Ta2B in I4/mcm by rev-vdW-DF2 (remark: has imaginary modes) → V/N 13.6 Å3/atom; vs measured: volume = 13.56 Å³/atom (diffraction)
reaction MoF6(g) + SiH2I2(g) → Mo(s) + SiF4(g) + 2 HF(g) + 2 I(g) by ωB97M-V with measured sublimation enthalpies (remark: this method missed its lab check) → enthalpy of reaction at 298 K -2.63 eV
HCO on Co/Si-terminated CoSi<sub>2</sub>(110) by rev-vdW-DF2 (remark: this method missed its lab check) → E<sub>form</sub> (ref. CH<sub>4</sub>(g), H<sub>2</sub>O(g), H<sub>2</sub>(g)) 1.26 eV
gas-phase reaction e + Fe(PF<sub>3</sub>)<sub>2</sub> → PF<sub>3</sub>⁺ + Fe(PF<sub>3</sub>) + 2e by r2SCAN-D4//ωB97X-D3(BJ) (remark: not checked against measurements; a ground state's spin is unsure) → 0 K thermochemical limit for the reaction 12.49 eV
amorphous SiO<sub>2</sub> with a surface OH density of 4.1 nm⁻², reaction O-H* + SiH2(NEt2)2 → O-SiH(NEt2)2* + H2 (first ligand exchange), A<sub>cell</sub> = 1.45 nm² by r2SCAN+rVV10 (remark: one patch of a glass that a learned potential made) → position of the slab's highest filled level on the vacuum scale following the reaction and release of any volatile product -5.39 eV, post-reaction slab LUMO (vs. vacuum, any volatile product removed) -1.50 eV, outward dipole moment change Δμ per cell after the reaction step, relative to the surface before it, excluding any gas-phase product 0.33 e Å
amorphous-phase InGaZnO<sub>4</sub>, O atom (neighbours Ga at 1.93 Å (which has 5 O), In at 2.16 Å (6 O), In at 2.20 Å (6 O)), undefected host, quenched structure no. 4, broadening width 1 eV, energies corrected to reproduce the experimental peak in ZnO by r2SCAN with a full core hole (remark: such values missed their lab check; a learned potential made the glass) → E<sub>onset</sub> (O K-edge, σ = 0.25 Mb) 531.56 eV, intensity-weighted mean energy of the O K-edge absorption (528–548 eV) 538.43 eV, O K-edge XANES peak energy (peak 1 of 3) 533.0 eV, absorption peak position E<sub>peak</sub> at the O K edge (peak 2 of 3) 537.0 eV, energy of the 3rd of 3 absorption maxima at the oxygen K edge 539.4 eV
bare monoclinic HfO2(-111), C atom (in C2H3O2; bonded to 2 O and C) of reacted acetic acid (split into C2H3O2 (on Hf) and H (on O)), coverage 0.76 per nm² by r2SCAN on r2SCAN+rVV10 geometries (remark: other products may be lower) → Bader effective charge of carbon in the ground state 1.65 e
hexagonal GaN, Li<sub>Ga</sub>, net magnetization 1 μB (q = -1), 0 μB (q = -2) by hybrid DFT (HSE06) (remark: such energies were too low in their lab check) → vertical emission energy for radiative electron capture at charge state -1 1.25 eV, Franck-Condon photoionization energy for electron release from charge -2 2.61 eV, E<sub>em</sub> for hole capture at q = -2 (vertical, if radiative) 0.61 eV, vertical optical ionization energy, hole to the valence band, initial charge state -1 1.96 eV
an interstitial N2 molecule in amorphous In-Zn oxide (In:Zn = 1:5), at a site beside a void where it rests at charge 0 as an N2 molecule, with N bonded to Zn at 2.48 Å, and N bonded to no metal, Fermi level at the conduction band minimum, against N2 gas by HISS (remark: a learned potential made the glass; not checked against measurements; without dispersion; one site in one model) → energy of formation for charge state 0 2.15 eV
an extra Mo atom in amorphous HfAl2O5, charge +1, mean over cells' lowest sites by DFT (r2SCAN) (remark: a learned potential made the glass; charge or spin leaves the guest in some cells) → Q<sub>B</sub>(Mo) 1.21 e, total magnetic moment 3 μB
InAs in F-43m, intrinsic stacking fault on (111) by LDA on r2SCAN geometries → potential energy offset for electrons across the fault, cation-face side minus anion-face side 0.014 eV
BN in F-43m, B on N's site, in its lowest form at each charge by hybrid DFT (HSE06) (remark: it may have changed its form; not checked against measurements) → formation energy at -1% strain under [110] uniaxial stress relative to the unstrained crystal, charge state -1, energetically most favourable orientation, Fermi level at the valence band maximum -30 meV
the gas-phase abstraction RuCl4 + SiCl3 → RuCl3 + SiCl4 by ωB97M-V//ωB97X-D3(BJ) (remark: this method missed its lab check on transition metals' reaction enthalpies; a ground state's spin is unsure) → ΔH<sub>rxn</sub> at 298 K -234.3 kJ/mol, reaction Gibbs energy Δ<sub>r</sub>G at 100 °C and 1 bar -235.4 kJ/mol, reaction Gibbs energy Δ<sub>r</sub>G at 200 °C and 1 bar -236.0 kJ/mol, reaction Gibbs energy Δ<sub>r</sub>G at 300 °C and 1 bar -236.7 kJ/mol, reaction Gibbs energy Δ<sub>r</sub>G at 400 °C and 1 bar -237.3 kJ/mol
gaseous AlHF2, name: difluorohydridoaluminium by PBE0-D3(BJ)//ωB97X-D3(BJ) → vertical IP 12.99 eV, adiabatic ionisation potential (AIP) 11.77 eV
the first transition state in the aqueous cleavage of the Ge-S bond of Ge(OH)3-SGeH3 (a cluster model of sulfur-passivated germanium) by H3PO4, 3 further explicit waters, etchant at 1 mol/L, associative path; at this point: Ge-O forms and H transfer by ωB97M-V/SMD//B3LYP-D4 → Ge-S Wiberg bond order (bond to the leaving group) 0.98, intrinsic atomic orbital (IAO) charge on the Ge center 1.48 e, net atomic charge of the leaving S from IAO population analysis -0.46 e, Wiberg index for the partially formed Ge-O bond 0.12
gaseous Hf(nPr)(NMe2)3 by PBE0-D3(BJ) → permanent electric dipole moment 1.29 D, E<sub>HOMO</sub> -6.00 eV, computed ΔE<sub>HOMO</sub>-LUMO 5.70 eV, ZPE 881.8 kJ/mol, standard molar entropy S°_m(298 K) 627 J/(mol K), wavenumber of the strongest IR-active mode in the harmonic approximation 2969 cm^-1